| formula | space group | system | method | volume [Å³ per atom] | experiment |
|---|---|---|---|---|---|
| MgYAu4 | F-43m | - | BEEF-vdW | 21.0 | - |
| Ti8In | I4/mmm, No. 139 | - | LDA | 16.5 | - |
| Sc3BrCl2I6 | Cm, No. 8 | - | HSE06+D3(BJ) | 39.4 | - |
| indium monosulfide | Pnnm, No. 58 | - | r2SCAN | 24.9 | volume 23.29 Å³/atom (diffraction) |
| NaSr2LaSe4 | P2/m | - | MS0 | 29.6 | - |
| Ag2CdSiSe4 | I-42m | - | LDA | 24.1 | - |
| Mg4NbS4O | Cm, No. 8 | - | r2SCAN | 15.9 | - |
| LaYCN2O2 | P3m1, No. 156 | at 20 GPa | PBEsol | 13.1 | - |
| TaNb2CN2 | Cm | - | r2SCAN | 11.0 | - |
| ordered Mg0.2Cd0.2Hg0.6S | R3m, No. 160 | - | r2SCAN | 25.2 | - |
| NbAu | P4/mmm, No. 123 | - | HISS | 17.2 | - |
| LaCu3Al2 | P6/mmm, No. 191 | - | rev-vdW-DF2 | 17.3 | - |
| NbTi3Sb2P2 | P3m1 | -1.5% uniaxial strain along [0001] | r2SCAN | 18.1 | - |
| MnOsSi4 | P4/mmm, No. 123 | - | optB86b-vdW | 13.9 | - |
| ordered HgS0.4Se0.6 | R3m, No. 160 | - | BLYP+D3 | 27.4 | - |
| PdAu3 | I4/mmm | - | r²SCAN+SOC | 16.7 | - |
| aluminium vanadate | Fd-3m, No. 227 | - | MACE-MPA-0 (machine-learned potential) | 11.4 | - |
| ordered Ga0.4Al0.6As0.4Sb0.6 | R3m, No. 160 | at 1.5 GPa | r²SCAN+SOC | 25.9 | - |
| MgCo2In | Fm-3m, No. 225 | - | PBEsol | 13.8 | - |
| ScPd2 | Fddd | - | r2SCAN | 16.6 | - |
| beta-NaFeO2-type magnesium silicon nitride | - | +0.75% equibiaxial strain in (100) | PET-OMAD-S (machine-learned potential) | 10.8 | - |
| Li2PtSb | F-43m, No. 216 | - | rev-vdW-DF2 | 16.3 | - |
| CGe2Si5 | I-42m, No. 121 | - | vdW-DF-C09 | 18.1 | - |
| InCu3S2 | C2/m | - | BEEF-vdW | 18.9 | - |